{"formula": "Sm5Pt2Te2", "sg": "Cmcm", "case": "temperature: 300", "xc": "Boltzmann equation in r2SCAN", "remark": "without scattering by electrons; metallic, and in good metals electrons carry most of the heat; the lattice part leaves out scattering by electrons, so may be too high", "mean lattice thermal conductivity in r2SCAN at 300 K [W/(m K)]": 1.1, "lattice thermal conductivity in its worst direction at 300 K by the Boltzmann equation in r2SCAN [W/(m K)]": 0.74, "ratio of the best direction's lattice thermal conductivity to the worst's at 300 K by the Boltzmann equation in r2SCAN": 1.94}
{"formula": "AlSiCN", "sg": "Pmn21, no. 31", "case": "temperature: 300", "xc": "Boltzmann equation in r2SCAN", "mean lattice thermal conductivity in r2SCAN at 300 K [W/(m K)]": 255.36, "lattice thermal conductivity in its worst direction at 300 K by the Boltzmann equation in r2SCAN [W/(m K)]": 234.38, "ratio of the best direction's lattice thermal conductivity to the worst's at 300 K by the Boltzmann equation in r2SCAN": 1.26, "mean width of the phonons, as a share of their frequency, at 300 K by the Boltzmann equation in r2SCAN [%]": 0.18, "share of the lattice thermal conductivity that is tunnelling between modes at 300 K by the Boltzmann equation in r2SCAN [%]": 0.04}
{"formula": "MnIrBr6", "sg": "R-3, no. 148", "case": "temperature: 300", "xc": "Boltzmann equation in r2SCAN", "remark": "without scattering by electrons or spins", "mean lattice thermal conductivity in r2SCAN at 300 K [W/(m K)]": 1.37, "lattice thermal conductivity in its worst direction at 300 K by the Boltzmann equation in r2SCAN [W/(m K)]": 1.25, "ratio of the best direction's lattice thermal conductivity to the worst's at 300 K by the Boltzmann equation in r2SCAN": 1.29}
{"formula": "Ca3SnTe4", "sg": "R-3m, no. 166", "case": "temperature: 300", "xc": "Boltzmann equation in r2SCAN", "mean lattice thermal conductivity in r2SCAN at 300 K [W/(m K)]": 2.08, "lattice thermal conductivity in its worst direction at 300 K by the Boltzmann equation in r2SCAN [W/(m K)]": 1.99, "ratio of the best direction's lattice thermal conductivity to the worst's at 300 K by the Boltzmann equation in r2SCAN": 1.07, "mean width of the phonons, as a share of their frequency, in r2SCAN at 300 K [%]": 2.6, "share of the lattice thermal conductivity that is tunnelling between modes at 300 K by the Boltzmann equation in r2SCAN [%]": 10.98}
{"formula": "InAlSeS2", "sg": "P61, no. 169", "case": "temperature: 300", "xc": "Boltzmann equation in r2SCAN", "mean lattice thermal conductivity in r2SCAN at 300 K [W/(m K)]": 3.03, "lattice thermal conductivity in its worst direction at 300 K by the Boltzmann equation in r2SCAN [W/(m K)]": 2.75, "ratio of the best direction's lattice thermal conductivity to the worst's at 300 K by the Boltzmann equation in r2SCAN": 1.30, "mean width of the phonons, as a share of their frequency, at 300 K by the Boltzmann equation in r2SCAN [%]": 1.76, "share of the lattice thermal conductivity that is tunnelling between modes at 300 K by the Boltzmann equation in r2SCAN [%]": 5.91}
{"formula": "ordered Ga0.75Al0.25N", "sg": "Pmn21, no. 31", "case": "temperature: 300", "xc": "Boltzmann equation in r2SCAN", "mean lattice thermal conductivity in r2SCAN at 300 K [W/(m K)]": 132.0, "lattice thermal conductivity in its worst direction at 300 K by the Boltzmann equation in r2SCAN [W/(m K)]": 128.52, "ratio of the best direction's lattice thermal conductivity to the worst's at 300 K by the Boltzmann equation in r2SCAN": 1.04, "mean width of the phonons, as a share of their frequency, at 300 K by the Boltzmann equation in r2SCAN [%]": 0.30, "share of the lattice thermal conductivity that is tunnelling between modes at 300 K by the Boltzmann equation in r2SCAN [%]": 0.00}
{"formula": "Mg2ZnS3", "sg": "Cmc21, no. 36", "case": "temperature: 300", "xc": "Boltzmann equation in r2SCAN", "mean lattice thermal conductivity in r2SCAN at 300 K [W/(m K)]": 14.1, "lattice thermal conductivity in its worst direction at 300 K by the Boltzmann equation in r2SCAN [W/(m K)]": 12.75, "ratio of the best direction's lattice thermal conductivity to the worst's at 300 K by the Boltzmann equation in r2SCAN": 1.25, "mean width of the phonons, as a share of their frequency, at 300 K by the Boltzmann equation in r2SCAN [%]": 0.87, "share of the lattice thermal conductivity that is tunnelling between modes at 300 K by the Boltzmann equation in r2SCAN [%]": 1.18}
{"formula": "BaCaMgP2", "sg": "P3m1", "case": "temperature: 300", "xc": "Boltzmann equation in r2SCAN", "mean lattice thermal conductivity in r2SCAN at 300 K [W/(m K)]": 2.73, "lattice thermal conductivity in its worst direction at 300 K by the Boltzmann equation in r2SCAN [W/(m K)]": 2.51, "ratio of the best direction's lattice thermal conductivity to the worst's at 300 K by the Boltzmann equation in r2SCAN": 1.13, "mean width of the phonons, as a share of their frequency, at 300 K by the Boltzmann equation in r2SCAN [%]": 2.62, "share of the lattice thermal conductivity that is tunnelling between modes at 300 K by the Boltzmann equation in r2SCAN [%]": 3.76}
{"formula": "MgScAlO4", "sg": "P2/m, no. 10", "case": "temperature: 300", "experimental value": "MgScAlO4 (R-3m): thermal conductivity 4.2 W/(m K) (295 K, laser flash)", "xc": "Boltzmann equation in r2SCAN", "mean lattice thermal conductivity in r2SCAN at 300 K [W/(m K)]": 13.92, "lattice thermal conductivity in its worst direction at 300 K by the Boltzmann equation in r2SCAN [W/(m K)]": 10.57, "ratio of the best direction's lattice thermal conductivity to the worst's at 300 K by the Boltzmann equation in r2SCAN": 1.64, "mean width of the phonons, as a share of their frequency, at 300 K by the Boltzmann equation in r2SCAN [%]": 2.11, "share of the lattice thermal conductivity that is tunnelling between modes at 300 K by the Boltzmann equation in r2SCAN [%]": 5.20}
{"formula": "Sr5Ag2O8", "sg": "Immm, no. 71", "case": "temperature: 300", "xc": "Boltzmann equation in r2SCAN", "mean lattice thermal conductivity in r2SCAN at 300 K [W/(m K)]": 3.31, "lattice thermal conductivity in its worst direction at 300 K by the Boltzmann equation in r2SCAN [W/(m K)]": 1.82, "ratio of the best direction's lattice thermal conductivity to the worst's at 300 K by the Boltzmann equation in r2SCAN": 2.93, "mean width of the phonons, as a share of their frequency, at 300 K by the Boltzmann equation in r2SCAN [%]": 3.57, "share of the lattice thermal conductivity that is tunnelling between modes at 300 K by the Boltzmann equation in r2SCAN [%]": 10.97}
{"formula": "sillimanite (Al2SiO5)", "sg": "Pnma", "case": "temperature: 300", "experimental value": "thermal conductivity 9.11 W/(m K) (sillimanite, 298 K)", "xc": "Boltzmann equation in r2SCAN", "mean lattice thermal conductivity in r2SCAN at 300 K [W/(m K)]": 18.79, "lattice thermal conductivity in its worst direction at 300 K by the Boltzmann equation in r2SCAN [W/(m K)]": 13.27, "ratio of the best direction's lattice thermal conductivity to the worst's at 300 K by the Boltzmann equation in r2SCAN": 2.18, "mean width of the phonons, as a share of their frequency, at 300 K by the Boltzmann equation in r2SCAN [%]": 0.85, "share of the lattice thermal conductivity that is tunnelling between modes at 300 K by the Boltzmann equation in r2SCAN [%]": 4.07}
{"formula": "PtSe", "sg": "P42/mmc, no. 131", "case": "temperature: 300", "xc": "Boltzmann equation in r2SCAN", "mean lattice thermal conductivity in r2SCAN at 300 K [W/(m K)]": 37.8, "lattice thermal conductivity in its worst direction at 300 K by the Boltzmann equation in r2SCAN [W/(m K)]": 34.37, "ratio of the best direction's lattice thermal conductivity to the worst's at 300 K by the Boltzmann equation in r2SCAN": 1.15, "mean width of the phonons, as a share of their frequency, at 300 K by the Boltzmann equation in r2SCAN [%]": 0.34, "share of the lattice thermal conductivity that is tunnelling between modes at 300 K by the Boltzmann equation in r2SCAN [%]": 0.20}